DFT results

| formula | space group | system | experimental value | method | remark | result |
|---|---|---|---|---|---|---|
| Zn2GeSiN4 | No. 7 | - | - | DFT (PBE) | - | formation energy per atom -0.47 eV atom⁻¹ |
| CuVI2F | No. 12 | P = 6 GPa | - | r2SCAN meta-GGA | - | net magnetic moment μ 0.00 μ_B/atom |
| AlGaInN3 | No. 8 | - | - | SCAN | doubtful | hole effective mass (harmonic mean over directions) 0.458 m_0 |
| Cr2CuS2Te2 | No. 8 | (100) plane strained biaxially by -2.25%, remaining dimensions unchanged | - | DFT (PBEsol) | doubtful | mean nearest-neighbour (NN) spacing 2.307 Å; shortest Cu nearest-neighbour distance 2.167 Å; longest Cu–neighbour distance in the first coordination sphere 2.503 Å |
| Sn2CuAu | No. 164 | +1.2% uniaxial strain parallel to [0001] | - | PET-OMat-S (machine-learned potential) | - | mean atomic volume 21.7 Å^3/atom |
| PbSiN2 | P3m1 | +1% biaxial strain in the (0001) plane | - | PBE+D3(BJ) | - | mean atomic volume 15.3 Å^3/atom |
| Rb2CdSeSO6 | R3m | - | - | DFT (PBEsol) | - | cell parameter a 5.656 Å; unit-cell edge length c 19.59 Å; density ρ 4.501 g/cc; mean nearest-neighbour (NN) spacing 1.935 Å |
| MnZrSi2 | No. 71 | - | volume = 14.72 Å³/atom (diffraction) | DFT (PBE) | - | mean atomic volume 14.6 Å^3/atom |